Computed values

1. BaCo$_4$Pt$_2$ in P-3: r2SCAN (remark: the magnetic order is undecided) maximum local moment m$_{max}$ 2.02 Bohr magnetons, J$_s$ 0.70 T, modulus of the electron spin polarization P(E$_F$) 55 %, lowest energy among non-FM spin configurations, referenced to FM 0.0 meV per magnetic atom
2. BiRuTaO7 in Pnma: r2SCAN+rVV10 volume 12.2 Å3/atom
3. ScIrTe in F-43m, (110) surface: r2SCAN surface formation energy 1.08 J/m^2
4. Y$_2$Sc$_2$ZrP$_3$ in P2$_1$/c: r2SCAN volume 20.2 Å3/atom
5. Al2(CN2)3 in R-3c: r2SCAN modulus of rigidity (G) 58 GPa, modulus of elasticity 149 GPa
6. TaMn(1 0 2) in P4/nmm: r2SCAN E$_{vac}$ − E$_F$ 4.54 eV
7. NbCo$_2$ in P4/mmm, double counting: fixed, bands: r2scan, kelvin: 600: r2SCAN+DMFT at 600 K with a fixed double counting smaller of the magnetic-ion shares of the valence and conduction band edge states in DMFT, taken as 0 when no gap exists or a wide band sets it 0.00 %
8. MoSi$_2$O$_6$ in C2/m, no spin: r2SCAN+rVV10 volume 12.2 Å3/atom
9. RbNiO$_2$(1 0 1) in I-42d: r2SCAN (remark: may be polar) surface formation energy 0.67 J/m^2
10. Cu$_2$TaAl in Cm: r2SCAN D$_{calc}$ 10.19 g/cm³, decomposition energy (negative if stable) 27 meV/atom, density of states at the Fermi level 0.39 per eV per atom
11. ZrTiVMn$_3$(11-22) in P6$_3$mc, no spin: PBEsol surface formation energy 2.89 J/m^2
12. RaRuO3 in Pm-3m: r2SCAN maximum local moment m$_{max}$ 1.31 Bohr magnetons, J$_s$ 0.40 T, modulus of the electron spin polarization P(E$_F$) 52 %, lowest energy among non-FM spin configurations, referenced to FM 22 meV per magnetic atom
13. AuInHfO$_5$ in P42$_1$2: r2SCAN+rVV10 formation enthalpy -2.00 eV per atom
14. Be7C2N2 in P-4m2: HSE06 computed electronic band gap 2.77 eV
15. Bi$_2$O$_3$ (bismuth oxide) in Fdd2: r2SCAN K$_0$ 27 GPa [observed: Bi2O3 (alpha, monoclinic, P21/c): bulk modulus 85.4 GPa (powder, 300 K, high-pressure synchrotron XRD)]
16. Mo2CoAs3 in P63/mmc: r2SCAN+rVV10 formation enthalpy -0.28 eV per atom
17. MnAuNbS$_4$ in P3m1: r2SCAN+rVV10 formation enthalpy -0.87 eV per atom
18. La$_2$CuNiO$_5$ in C2/m: r2SCAN+U magnetic moment per atom 0.00 Bohr magnetons per atom
19. KTlBiF$_6$(0 2 1) in Cmmm: r2SCAN surface formation energy 0.20 J/m^2
20. AlMoO$_4$F in C2/c: HSE06 volume 13.9 Å3/atom
21. Ti$_2$SiS$_5$ in P1: r2SCAN+rVV10 (remark: the magnetic order is undecided) maximum local moment m$_{max}$ 0.25 Bohr magnetons, J$_s$ 0.01 T, modulus of the electron spin polarization P(E$_F$) 0.00 %, lowest energy among non-FM spin configurations, referenced to FM 1 meV per magnetic atom
22. SnNbO3F in Pna21: HSE06 volume 14.6 Å3/atom
23. LiMnCrS3 in R3c: r2SCAN magnetic moment per atom 0.50 Bohr magnetons per atom
24. NiMnS$_2$ in Pmma: r2SCAN+rVV10 volume 15.3 Å3/atom